MACE-MPA-0 (machine-learned potential) predicts that NaLaMn<sub>2</sub>O<sub>6</sub> (P4/mmm) (-1.6% uniaxial deformation along [110]) (remark: not the ground state) has a volume of 11.4 Å3/atom.

PBEsol predicts that CoNiSi<sub>4</sub> (P4/mmm) ((001) plane strained biaxially by +2%) has a volume of 12.9 Å3/atom.

PBE gives ordered RbBa<sub>1.5</sub>Sr<sub>1.5</sub> (R3m) a DOS within ~0.2 eV of E<sub>F</sub> of 1.450 states/eV per atom.

LDA gives CdZnO2 (P4/mmm) an enthalpy of formation of -1.09 eV atom⁻¹.

PW91 gives Nb a B<sub>0</sub> of 170 GPa. Experiment gives it a bulk modulus of 170 GPa (bcc).

r2SCAN gives MgVAsO<sub>6</sub> (Cm) (+0.75% uniaxial deformation along [001]) a distance from As to its farthest first-shell neighbor of 1.865 angstrom and an average lateral strain of -0.312 %.

GW (G0W0@PBE) predicts that Ga3AlP4 (Amm2) (-0.75% biaxial strain in the (001) plane) has a calculated E<sub>gap</sub> of 2.10 eV.

PBE gives VB2 (P63/mmc) an enthalpy of formation of -0.64 eV atom⁻¹. As measured, VB2 (hexagonal, P6/mmm) has a formation enthalpy of -203.9 kJ/mol.

MACE-MPA-0 (machine-learned potential) gives ScFePd (Imma) a polycrystalline shear modulus in the Voigt-Reuss-Hill approximation of 39.78 GPa, a polycrystalline Young's modulus (Hill) of 105.0 GPa, an isotropic Poisson ratio (VRH) of 0.320, a longitudinal sound speed in the polycrystalline material of 4.606 km/s, a polycrystalline shear wave velocity of 2.370 km/s and a Debye temperature (elastic) of 312.3 K.

AM05 predicts that ZnIn<sub>2</sub>O<sub>4</sub> (I4/mmm) has a DOS within ~0.2 eV of E<sub>F</sub> of 0.089 states/eV per atom.

optB88-vdW predicts that PtCd<sub>2</sub>Zn (P4/mmm) has an enthalpy of formation of -0.12 eV atom⁻¹.

PBE gives B1 TiC a B<sub>0</sub> of 250 GPa. In experiments on TiC (Fm-3m), the bulk modulus is 242 GPa (cubic, polycrystal, 293 K).

PBE gives Sb<sub>2</sub>O<sub>3</sub> (Fdd2) (remark: doubtful) a volume of 26.8 Å3/atom. Experiment gives Sb2O3 (Fd-3m) a volume of 17.34 Å³/atom (diffraction).

HSE06@PBE predicts that Ga<sub>3</sub>PAs<sub>2</sub> (Pmm2) ((100) plane strained biaxially by +1%) has a calculated E<sub>gap</sub> of 1.54 eV.

PBEsol predicts that PdPtSi<sub>2</sub> (P2<sub>1</sub>/m) (-0.5% uniaxial deformation along [010]) has a calculated E<sub>gap</sub> of 0.00 eV.

PET-MAD-S 1.6 (machine-learned potential) gives ordered Ge<sub>0.5</sub>Sn<sub>0.5</sub>O<sub>2</sub> (P2<sub>1</sub>/c) (remark: without LO-TO splitting) a highest phonon wavenumber at q = 0 (without LO–TO splitting) of 800 1/cm.

PBEsol predicts that Ag2CuSn (Pmn21) (at 10 GPa) has an a-axis length of 4.511 angstrom, a lattice constant b of 4.866 angstrom, a c-axis length of 5.673 angstrom, a ρ<sub>calc</sub> of 10.61 g/cc, an average distance from each atom to its closest neighbor of 2.747 angstrom and a shortest center-to-vertex distance in the Sn coordination polyhedron of 2.743 angstrom.

optB88-vdW gives Ca<sub>4</sub>PBiO (I4mm) ((100) plane strained biaxially by -0.5%) a calculated E<sub>g</sub> (direct) of 1.231 eV.

PBEsol gives TiTaCo<sub>6</sub> (P4/mmm) ((100) plane strained biaxially by +3%) a net spin moment of 0.56 Bohr magnetons per atom.

r2SCAN+rVV10 gives SnGe<sub>2</sub>N<sub>4</sub> (Imma) ((001) plane strained biaxially by -1%) an electron effective mass m* of 0.18 m_0.

RPBE predicts that PtPdF<sub>8</sub> (C2) has an enthalpy of formation of -1.31 eV atom⁻¹.

WC gives KLaTi<sub>2</sub>O<sub>6</sub> (Pmm2) (shear strain of +1.8% between the [001] and [010] directions) a calculated E<sub>g</sub> (direct) of 2.035 eV.

r2SCAN gives HfRe<sub>2</sub> (P6<sub>3</sub>/mmc) ((0001) plane strained biaxially by +0.75%) a volume of 17.2 Å3/atom.

HSE06@PBE predicts that AgLaO<sub>2</sub> (R-3m) has a calculated E<sub>gap</sub> of 3.29 eV.